Calculated properties

Task: estimate the B3PW91 result for BaHfN2 (space group P4/nmm).
Answer: theoretical energy gap 2.7 eV
Experimentally, it has a band gap of 2.17 eV (polycrystal, optical absorption edge).